First-principles data

* K4MgMo3O12 (P-1): r²SCAN computed bandgap energy 4.76 eV
* Li₂BaPbO₄ (#121): DD-RSH-CAM with spin-orbit coupling computed bandgap energy 4.48 eV
* YAP (yttrium orthoaluminate): DD-r²SCANH with spin-orbit coupling computed bandgap energy 8.63 eV
* Ti₆ZnSn (#187): r²SCAN computed bandgap energy 0.00 eV
* YbCuW₂O₈ (#13): r²SCAN+U computed bandgap energy 0.00 eV
* Sn₂SeS (#31): HSE06 computed bandgap energy 1.04 eV
* strontium thiogallate (SrGa₂S₄) (#66): DD-RSH-CAM with spin-orbit coupling computed bandgap energy 4.70 eV [lab value: SrGa2S4 (orthorhombic, Fddd): band gap 4.4 eV]
* AgBiP2S6 (P-1): HSE06 computed bandgap energy 1.91 eV [lab value: band gap 1.7 eV (powder, 295 K, diffuse reflectance)]
* Fe₃Se₄S₂ (#6): HSE06 computed bandgap energy 1.53 eV
* Na₂Mg₂O₃ (#14): r²SCAN computed bandgap energy 3.31 eV
* MgCd₇O₈ (#156): DD-r²SCANH with spin-orbit coupling computed bandgap energy 1.77 eV
* TaNbO₅ (#62): r²SCAN+rVV10 computed bandgap energy 3.02 eV